We ran PBE on C (space group Fd-3m) (at 4 GPa) and found that its volume is 5.6 Å³ per atom. In the lab, C (Fd-3m) at ambient pressure shows a volume of 5.67 Å³/atom (293 K, diffraction). When Li2ZnGe (space group #216) is calculated with PBEsol (remark: without LO-TO splitting), the top optical phonon is 376 cm⁻¹. We ran GW (G0W0 from LDA) on Si and found that its calculated smallest direct gap is 3.193 eV. As measured, Si (Fd-3m) has a smallest direct gap of 3.4 eV (300 K). We ran HSE06@PBE on BN (space group #216) (at 5 gigapascals) and found that its calculated smallest direct gap is 10.68 eV. Experiment gives BN (hexagonal (layered), P63/mmc) a smallest direct gap of 6.42 eV (film, 300 K, photocurrent excitation spectroscopy). When ScAuGe (space group #186) (at 2.5 gigapascals) is calculated with PBEsol (remark: doubtful), the density of states within about 0.2 eV of the Fermi level is 0.188 states/eV per atom. We ran PET-OMAD-S (machine-learned potential) on HfZr2N3 (space group #139) (remark: without LO-TO splitting) and found that its top optical phonon is 520 cm⁻¹. We ran PBEsol on phi-AgIn2 (space group I4/mcm) (-0.5% biaxial strain in the (001) plane) and found that its resistivity from phonons at 300 K (in the basal plane) is 9.380 μΩ cm, its resistivity from phonons at 300 K (along c) is 10.67 μΩ cm, its electron-phonon coupling constant λ is 0.599 and its electrons' mean free path at 300 K is 10.13 nm. We ran r²SCAN on rock-salt ScSe (space group #225) (+1.5% uniaxial deformation along [110]) and found that its volume is 20.4 Å³ per atom. Measurements on unstrained ScSe (Fm-3m) find a volume of 20.09 Å³/atom (diffraction). When TaGeSi (space group I4mm) is calculated with PBEsol, the resistivity times mean free path, ρλ (in the basal plane) is 11.98 10⁻¹⁶ Ω m² and the resistivity times mean free path, ρλ (along c) is 16.01 10⁻¹⁶ Ω m². We ran PBE on InAlN2 (space group #160) and found that its mean electron mass is 0.14 electron masses. When HfZr3C4 (space group P4/mmm) is calculated with BLYP, the volume is 13.4 Å³ per atom. When Ca3NSb (space group #221) (-3% (111) biaxial strain) is calculated with PBEsol, the lattice constant a is 4.737 Å, the density is 4.004 g/cm³, the mean distance to the nearest neighbour is 2.555 Å, the shortest distance from Ca to its first shell of neighbours is 2.369 Å, the longest distance from Ca to its first shell of neighbours is 2.369 Å and the strain normal to the (111) plane is 1.339 %. Experiment gives unstrained Ca3NSb (Pm-3m) a = 4.854 Å (powder X-ray diffraction). We ran PBEsol on Rh3Cu (space group #187) and found that its energy of formation is 0.08 eV per atom. We ran HSE06 on ScYGaN3 (space group #156) and found that its calculated band gap is 1.83 eV. We ran PBEsol on AlNbRu2 (space group #123) and found that its elastic constant C13 is 155.6 GPa, its elastic constant C33 is 424.2 GPa, its elastic constant C44 is 107.6 GPa, its Drude plasma energy (mean over directions) is 3.917 eV, its Drude plasma energy (in the basal plane) is 4.447 eV and its Drude plasma energy (along c) is 2.544 eV. We ran LDA on Al4P3As (space group #160) and found that its calculated smallest direct gap is 2.115 eV.